GGA-PBEsol run on HfVO4 [Cmmm, #65], -3% biaxial strain in the (001) plane finished: volume = 11 Å³ per atom
LDA+SOC run on theta-Ni2Si, at 10 GPa finished: near-Fermi-level density of states (DOS, window half-width ≈ 0.2 eV) = 0.544 states/eV per atom
GGA-PBE run on Li2GaAlGe2 [F-43m, #216] finished: volume = 18 Å³ per atom
GGA-PBEsol run on chalcopyrite LiInSe2 [I-42d, #122] finished: CBM effective mass = 0.21 m0
GGA-PBEsol run on Mg2CdZn2Te5 [Imm2, #44] finished: B_0 = 42 GPa
r²SCAN run on half-Heusler VFeSb, on the lattice of NbFeSb (remark: doubtful) finished: polycrystalline Poisson's ratio ν (Hill average) = 0.357
GGA-PBEsol run on SnSi5Ge6 [P3m1] finished: formation energy per atom = 0.1 eV atom⁻¹
GGA-PBEsol run on GeTiO4 [Cmmm, #65] finished: calculated minimum direct band gap = 1.148 eV
PET-OMat-S (machine-learned potential) run on Sb3Ga3P2As4 [Cm, #8] finished: formation energy per atom = -0.1 eV atom⁻¹
rev-vdW-DF2 run on HfTiNbN3 [I4mm, #107], +1% uniaxial strain along [110] finished: volume = 11 Å³ per atom
revPBE run on WMoN2 [P3m1, #156] finished: calculated energy gap = 0.0 eV
r²SCAN run on LiMgAuSn [F-43m, #216] finished: a-axis lattice constant = 6.626 Å, volumetric mass density = 7.922 g cm⁻³, mean nearest-neighbor separation = 2.869 Å [experiment: a = 6.465 Å (diffraction)]
PET-OMat-S (machine-learned potential) run on MnFeCo3Pt3 [P4mm, #99] finished: shear modulus (VRH average) = 77.24 GPa, E_Hill = 200.2 GPa, C11 = 229.1 GPa, C12 = 118.9 GPa, C13 = 140.3 GPa, C33 = 213.1 GPa
rigid-ion Morse (force field) run on CoZn5O6 [P3m1], +2% biaxial strain in the (0001) plane finished: strain energy per atom = 4.659 meV per atom, average in-plane stress (tensile positive) = 2.993 GPa
GGA-PBE run on TbNi2B2 [C2/c] (remark: 4f levels left out) finished: calculated band gap on the k-point mesh, which may exceed the true gap (0 if below 0.1 eV) = 0.00 eV
GGA-PBE run on LiAsF6 [R-3, #148] finished: ε_s = 6
HSE06@PBE run on GaSe, sheet finished: VBM depth below vacuum = 6.2 eV
r²SCAN+D3(BJ)-ATM run on VHfS4 [P2/m, #10] finished: magnetic moment = 0.2 μB/atom
PET-OMat-S (machine-learned potential) run on CdMnO3 [I4/mcm] finished: volume = 11 Å³ per atom
GGA-PBE run on MnZnTiO4 [Imma], -0.75% uniaxial strain along [001] finished: volume = 11 Å³ per atom
GGA-PBE run on PtSe2, sheet finished: VBM depth below vacuum = 5.7 eV
PW91 run on Ru2PtNiSi4 [Pm, #6] finished: calculated energy gap = 0.0 eV
PBE+D3(BJ) run on Sc2Te2ClI [P3m1, #156] finished: B_0 = 25 GPa
GGA-PBEsol run on B2NAs [R3m, #160] finished: volumetric mass density = 4.726 g cm⁻³, mean nearest-neighbor separation = 1.714 Å, a-axis lattice constant = 3.006 Å, unit-cell parameter c = 14.89 Å, mean distance between the arsenic site and the 4 closest atoms = 1.969 Å